DFT results

rhombohedral AsSbSe2Te (#160)
functional: HSE06@PBE
remark: doubtful
theoretical bandgap energy: 0.54 eV

trigonal WSeS (#164), free-standing 2D crystal, thickness of 2 layers
functional: HSE06@PBE
theoretical bandgap energy: 1.84 eV
lab value: WSeS (P3m1): optical gap 1.9 eV (film, 1 layer, 0 K, photoluminescence)

w-BN (#186)
functional: HSE03
theoretical bandgap energy: 6.27 eV
lab value: BN (h-BN, P63/mmc): band gap 6.1 eV

orthorhombic Sn2AsBr (#31)
functional: LDA
theoretical bandgap energy: 0.29 eV

(11-20) trigonal InGa3P4 surface (#156), 5.9 Å thick film
functional: HSE06@PBE
theoretical bandgap energy: 1.79 eV

AsNbO4 (Pmn21)
functional: HSE06@PBE
theoretical bandgap energy: 4.09 eV

(100) orthorhombic MgCdSe2 surface (#31), 8.5 Å thick film
functional: HSE06@PBE
theoretical bandgap energy: 2.87 eV

(11-20) trigonal TaNbN surface (#156), 6.2 Å thick film
functional: PBEsol
theoretical bandgap energy: 0.00 eV

rhombohedral GaTe (#160), free-standing 2D crystal, thickness of 3 layers
functional: PBE+D3(BJ)
theoretical bandgap energy: 0.60 eV
lab value: GaTe (C2/m): band gap 1.67 eV (nanostructure, 4 layers, room-temperature photoluminescence peak)

(100) tetragonal K2PtH4 surface (#139), 8.5 Å thick film
functional: HSE06@PBE
theoretical bandgap energy: 3.84 eV

Ag2InN2I (I-4m2), (100) surface, 6.4 Å film
functional: PBEsol
theoretical bandgap energy: 0.00 eV

monoclinic TaNb3O10 (#8)
functional: PBE
theoretical bandgap energy: 1.62 eV

WSeTe (P-3m1), sheet, 4 layers
functional: LDA (VWN)
theoretical bandgap energy: 0.68 eV

cubic AuLiGa (#216)
functional: RPBE+D3
theoretical bandgap energy: 0.00 eV

cubic Al3GaP4 (#215)
functional: GW (G0W0 from PBE)
theoretical bandgap energy: 2.20 eV

tetragonal SiGeO4 (#109)
functional: HSE06@PBE
theoretical bandgap energy: 4.99 eV

rhombohedral GeBi2Te4 (#160), free-standing 2D crystal, 1L
functional: HSE06
theoretical bandgap energy: 0.64 eV
lab value: bulk GeBi2Te4 (R-3m): band gap 0.23 eV

orthorhombic GaAlAsSb (#25)
functional: HSE06
theoretical bandgap energy: 0.87 eV

(110) cubic CaB6 surface (#221), 14.7 Å thick film
functional: HSE06
theoretical bandgap energy: 0.00 eV
lab value: bulk CaB6 (cubic hexaboride, Pm-3m): band gap 1.15 eV (single crystal, ARPES combined with RIXS and x-ray absorption)

(100) monoclinic Mg5CdO6 surface (#12), 13.9 Å thick film
functional: HSE06@PBE
theoretical bandgap energy: 2.55 eV

(010) orthorhombic CaZn3Se4 surface (#38), 15.2 Å thick film
functional: r²SCAN
theoretical bandgap energy: 0.00 eV

WMo2Si6 (C222)
functional: HSE06
theoretical bandgap energy: 0.45 eV

NaLiNb2Br12 (Pc), sheet, 1 layer
functional: PBE+D3(BJ)
theoretical bandgap energy: 1.49 eV

(11-20) trigonal LaBiS3 surface (#156), 9.2 Å thick film
functional: HSE06@PBE
theoretical bandgap energy: 2.74 eV